DFT results

According to DFT-r2SCAN, cubic gadolinia has a cohesive energy E$_{coh}$ of 7.03 eV atom⁻¹.
When MgF2 (P42/mnm) is measured, the volume is 10.88 Å³/atom (diffraction). At the DFT-r2SCAN level, tetragonal magnesium fluoride shows a cell volume per atom of 11 A^3/atom.
According to DFT-HSE06, cubic zinc cobaltite (ZnCo$_{2}$O$_{4}$) (Fd$\bar{3}$m, #227) has a cell volume per atom of 9 A^3/atom.
In experiments on EuTe (Fm-3m), the highest zone-centre phonon is 110 cm⁻¹ (at 5 K, by far-infrared transmission, on a film). At the BEEF-vdW level, rock-salt EuTe (Fm-3m) (remark: without LO-TO splitting) shows an ω$_{max}$(Γ) of 98 1/cm.